{"formula": "Ga4PNAs2", "sg": "Pm", "xc": "r2SCAN", "atomic volume [Å^3/atom]": 18.9}
{"formula": "SrCuN", "sg": "P42/mmc, No. 131", "xc": "r2SCAN", "atomic volume [Å^3/atom]": 17.4, "observed": "SrCuN (Pnma): volume = 17.92 Å³/atom (diffraction)"}
{"formula": "ordered CaI0.5Cl1.5", "sg": "Cm, No. 8", "xc": "HSE06+D3(BJ)", "atomic volume [Å^3/atom]": 30.3}
{"formula": "Pt", "sg": "P63/mmc", "xc": "N12", "atomic volume [Å^3/atom]": 15.2, "observed": "Pt (Fm-3m): volume = 15.08 Å³/atom (diffraction)"}